At the LDA level, cubic gallium(III) phosphide (remark: without LO-TO splitting) shows a highest-frequency Γ mode without LO–TO splitting of 365 cm^-1. In experiments on GaP (F-43m), the highest zone-centre phonon is 367 cm⁻¹ (zinc blende, Raman spectroscopy).